Simulation summary

According to DD-RSH-CAM+SOC, strontium zinc oxide in R-3m ((10-10)-plane biaxial strain: +1%) has a calculated minimum direct energy gap of 6.105 eV. Experiment gives SrZnO2 (Pnma) a band gap of 3.95 eV (nanostructure, optical absorption edge).